First-principles data

Mg4Pt4Ga in I4/mmm / PBE / volume 16 Å³ per atom
CsY4Se5 in R-3m, without spin polarization / r²SCAN+rVV10 / volume 27 Å³ per atom
Zr2CS MAX phase / r2SCAN / volume 16 Å³ per atom [experiment: volume = 15.12 Å³/atom (diffraction)]
CuSi2P2 in P1 / r2SCAN / volume 18 Å³ per atom
BaRh2P2 in I4/mmm / r2SCAN / volume 20 Å³ per atom
LiRu3Al4 in Pmmm / r2SCAN / volume 13 Å³ per atom
La2Pt in Pnma / PBEsol / volume 28 Å³ per atom
Cs2Sn2O3 in Pmmn / r2SCAN / volume 26 Å³ per atom [experiment: Cs2Sn2O3 (Pnma): volume = 26.63 Å³/atom (diffraction)]